DFT results

formula, space group, system, theory, remark, highest phonon wavenumber at q = 0 (without LO–TO splitting) [cm-1], measured
C₃FN, "P2₁/m, #11", -, r²SCAN+D3(BJ), without LO-TO splitting, 2419, -
Ga5P2As2Sb, R3m, +1% biaxial strain in the (10-10) plane, r²SCAN, without LO-TO splitting, 360, -
lithium iodide, "P-3m1, #164", +0.5% [1-100] uniaxial strain, vdW-DF2, without LO-TO splitting, 276, "LiI (Fm-3m): highest zone-centre phonon 144 cm⁻¹ (film, far-infrared transmission)"
HfPdGe, "F-43m, #216", -, GGA-PBEsol, without LO-TO splitting, 206, -